DFT results

DFT (r2SCAN) predicts that Ni8Si in I4/mmm has a density of 8.77 g/cm3, an energy relative to competing phases of 27 meV per atom, a cohesive energy of the solid of 4.82 eV atom⁻¹ and a DOS at EF of 0.82 per eV per atom.
When Cu2S3Sn (Cc) is measured, the volume is 20.06 Å³/atom (293 K, diffraction). r2SCAN+rVV10 predicts that Cu2S3Sn in No. 9 has an average volume per atom of 19.7 Å³ per atom.
r2SCAN+rVV10 gives Te4V5 in No. 12 a density of 6.57 g/cm3, an energy relative to competing phases of 9 meV per atom, a cohesive energy of the solid of 4.41 eV atom⁻¹ and a DOS at EF of 0.03 per eV per atom.
r2SCAN+rVV10 predicts that CsBaSb in Pnma has an average volume per atom of 47.2 Å³ per atom.
DFT (r2SCAN) gives AlFe in No. 166 an RMS Fermi velocity vF,rms of 2.94 10⁵ m/s, an ωp,a of 3.29 eV, an ωp (E ∥ b) of 3.29 eV and a plasma frequency for light polarized along c of 3.26 eV.
DFT (r2SCAN) predicts that HfMn2 in No. 166 has a density of 10.25 g/cm3, an energy relative to competing phases of 40 meV per atom, a cohesive energy of the solid of 4.45 eV atom⁻¹ and a DOS at EF of 0.64 per eV per atom.
hybrid DFT (HSE06) gives Bi2CaSe4 in No. 166 a calculated direct gap Eg^dir of 1.31 eV and a calculated Eg^SOC of 0.56 eV.
r2SCAN+U gives Mg2Ni3O8 in No. 12 a density of 4.68 g/cm3 and an energy relative to competing phases of 74 meV per atom.
DFT (r2SCAN) gives HfPt5Zn in No. 123 a density of 17.84 g/cm3, an energy relative to competing phases of 106 meV per atom, a cohesive energy of the solid of 5.95 eV atom⁻¹ and a DOS at EF of 0.69 per eV per atom.
the study of adsorption in HSE06 (starting from r2SCAN's structures) gives a (1 1 0) slab of BC2Sc2 in No. 139 a ΔE_H* (HSE06) of -0.69 eV, a HSE06 adsorption energy of CO of -1.32 eV and a HSE06 adsorption energy difference E_ads(H) − E_ads(CO) of 0.64 eV.
DFT (r2SCAN) predicts that Sr3Sn2O7 in Cmcm has a STH level depth of 1.73 eV and an EST (hole) of 0.64 eV.
hybrid DFT (HSE06) predicts that Mo2O12Y5 in No. 12 has a calculated direct gap Eg^dir of 1.37 eV.
hybrid DFT (HSE06) predicts that CsO4SrTa in No. 62 has a calculated direct gap Eg^dir of 5.38 eV.
HSEsol gives Cs7LiPt4Br8Cl16 in Cm a magnetic moment per atom of 0.00 Bohr magnetons per atom.
r2SCANh gives Ge11O24Pt in No. 15 a calculated bandgap of 3.43 eV.
DFT (r2SCAN) gives a (0 0 1) slab of BaCu6Si2 in No. 63 a surface formation energy of 1.09 J m-2.
DFT (r2SCAN) predicts that Al39HfN40 in No. 8 (remark: the magnetic order is undecided) has a maximum magnetic moment on an individual atom of 0.10 μ_B and a μ0M of 0.01 T.
DFT (r2SCAN) gives L12 HfPt3 in No. 221 a density of 19.72 g/cm3, a cohesive energy of the solid of 7.00 eV atom⁻¹ and a DOS at EF of 0.048 per eV per atom.
DFT (r2SCAN) gives NiIn3 in Cmcm a formation energy of -0.08 eV atom⁻¹.
r2SCANh gives ordered Hg0.3125Cd0.6875P2 in No. 1 a calculated bandgap of 1.11 eV.
DFT (r2SCAN) gives Ta4CN3 in C2 a bulk elastic modulus of 344 GPa.
In experiments on BiNa3O4 (P2/c), the band gap is 2.61 eV (monoclinic, powder). hybrid DFT (HSE06) gives BiNa3O4 in No. 13 a calculated direct gap Eg^dir of 2.85 eV, a calculated Eg^SOC of 2.74 eV, a density of 5.45 g/cm3 and an energy relative to competing phases of -62 meV per atom.
DFT (r2SCAN) gives a (10-11) slab of YZr2 in No. 191 a work function of 3.50 eV.
DFT (r2SCAN) gives D022 Ga3Ta a bulk elastic modulus of 144 GPa.
DFT (r2SCAN) predicts that a (1 2 1) slab of AlBMgO4 in No. 62 has a surface formation energy of 1.65 J m-2.
r2SCAN+U gives LiSr2CuGa2Te2O12 in P-1 a density of 5.27 g/cm3.
r2SCAN+rVV10 gives K3TeF in Pm-3m a calculated bandgap of 3.17 eV.
hybrid DFT (HSE06) predicts that FeSe2 in No. 14 has a calculated direct gap Eg^dir of 1.89 eV.
DFT (r2SCAN) gives Hf4Hg3N2Pb in No. 164 a density of 14.26 g/cm3, a cohesive energy of the solid of 4.72 eV atom⁻¹ and a DOS at EF of 0.424 per eV per atom.
DFT-PBEsol gives a (1 1 1) slab of Cu5Sc3 in No. 123 a surface formation energy of 1.57 J m-2.
DFT (r2SCAN) predicts that a (11-21) slab of BaPt5 in No. 191 has a work function of 4.21 eV.
r2SCAN+U+rVV10 predicts that CoHfO6Y2 in No. 14 has a formation energy of -3.38 eV atom⁻¹.